CsMgF3 [Pm-3m]
functional: GGA-PBE
theoretical smallest direct gap: 6.583 eV

PtSn4 [Ccce, no. 68]
functional: rVV10
density of states within about 0.2 eV of the Fermi level: 0.340 states/eV per atom

NbV2MoSe6 [R3]
functional: GGA-PBEsol
remark: doubtful
volume: 19 Å³ per atom

AlO3Y [Imma, no. 74]
functional: GGA-PBEsol
bulk modulus: 200 GPa
expt.: AlO3Y (GdFeO3-type perovskite, Pnma): bulk modulus = 192 GPa (isothermal, from high-pressure compression)

AlBP2 [P-6m2, no. 187]
functional: DFT-LDA
theoretical smallest direct gap: 0.804 eV

ordered Mg0.75Cd0.25O [Cm, no. 8], under an applied pressure of 6 GPa
functional: HSE06@PBE
theoretical band gap: 2.9 eV

SiO2 [I-4m2], +1.5% biaxial strain in the (100) plane, other dimensions held
functional: GGA-PBEsol
mean distance to the nearest neighbour: 1.632 Å
shortest distance from Si to its first shell of neighbours: 1.626 Å
longest distance from Si to its first shell of neighbours: 1.642 Å

spinel CdIn2O4, +1.5% (110) biaxial strain
functional: GGA-PBE
volume: 15 Å³ per atom
expt.: unstrained CdIn2O4 (Fd-3m): volume = 13.75 Å³/atom (diffraction)

LiNbO3 [P4mm, no. 99], strained +1.12% in shear between [001] and [110]
functional: HSE06@PBE
theoretical band gap: 3.8 eV
expt.: unstrained LiNbO3 (R3c): optical gap = 3.8 eV (single crystal, onset of fundamental absorption, approximate)

Zr4Al2CN [P-3m1], +2.4% biaxial strain in the (0001) plane
functional: revPBE
theoretical band gap: 0.0 eV

ZrO2 [Pca21]
functional: GW (G0W0@PBEsol)
theoretical band gap: 5.4 eV
expt.: ZrO2 (phase not stated): band gap = 6.0 eV (298 K)

ClScTe, two-dimensional structure, uniaxially strained by -2% along a shortest lattice vector
functional: r2SCAN meta-GGA
lattice constant a: 4.390 Å
mean distance to the nearest neighbour: 2.452 Å
height between the outermost atoms: 5.930 Å
shortest distance from Sc to its first shell of neighbours: 2.265 Å
longest distance from Sc to its first shell of neighbours: 2.265 Å
transverse strain in the plane: 1.302 %